Computed values

H4ScNF4 in No. 140; PET-MAD-S 1.6+D3(BJ) (machine-learned potential); mean atomic volume 10.0 Å^3/atom [experiment: H4ScNF4 (Pnma): volume 10.73 Å³/atom (93 K, diffraction)]
SrRuO3 in No. 74, ε_biax = +1.5% in the (001) plane; DFT (PBE); mean atomic volume 12.6 Å^3/atom [experiment: unstrained SrRuO3 (Pnma): volume 12.08 Å³/atom (diffraction)]
delta-MoN in No. 186; DFT (PBE); mean atomic volume 10.1 Å^3/atom [experiment: volume 10.01 Å³/atom (diffraction)]
NbMn2Al in No. 225, ε_biax = +1% in the (001) plane; DFT (PBEsol); mean atomic volume 13.2 Å^3/atom